First-principles data

OsGaCl6 (R-3m) | r2SCAN+rVV10 (remark: not the ground state) | total magnetic moment per atom: 0.00 Bohr magnetons per atom
Sr6AlFeO2 (Fm-3m) | BEEF-vdW | total magnetic moment per atom: 0.10 Bohr magnetons per atom
Mg₂EuAs₂ (No. 164) | r²SCAN | total magnetic moment per atom: 1.40 Bohr magnetons per atom
rutile MoO₂ (No. 136), strained +1.2% in shear between [110] and [001] | r²SCAN | total magnetic moment per atom: 0.67 Bohr magnetons per atom
hexagonal FeGe (P6/mmm), -3.6% uniaxial strain along [1-100] | r2SCAN+rVV10 | total magnetic moment per atom: 1.06 Bohr magnetons per atom [experiment: unstrained FeGe (cubic B20, P213): saturation moment per atom = 0.5 μB]
In₂CrN₃ (No. 12) | HSE | total magnetic moment per atom: 0.00 Bohr magnetons per atom
PdNO2Cl6 (Cmmm), at 1.5 GPa | r²SCAN | total magnetic moment per atom: 0.10 Bohr magnetons per atom
RbFeF₆ (No. 166) | HSE | total magnetic moment per atom: 0.38 Bohr magnetons per atom
CrCu₂Pd (No. 123) | GGA-PBEsol | total magnetic moment per atom: 1.02 Bohr magnetons per atom
Au₂NiIn (No. 119), keeping the Au₂AgIn lattice | WC | total magnetic moment per atom: 0.00 Bohr magnetons per atom
Mn₂FeGa (No. 123) | HISS (remark: doubtful: it relaxed to a cell whose proportions differ from the given one's by over 8%) | total magnetic moment per atom: 2.78 Bohr magnetons per atom [experiment: Mn2FeGa (tetragonal Heusler (D0_22-type), I4/mmm): saturation moment per atom = 0.1775 μB (5 K, magnetometry)]
V₂TiO₅ (No. 63) | GGA-PBEsol | total magnetic moment per atom: 0.50 Bohr magnetons per atom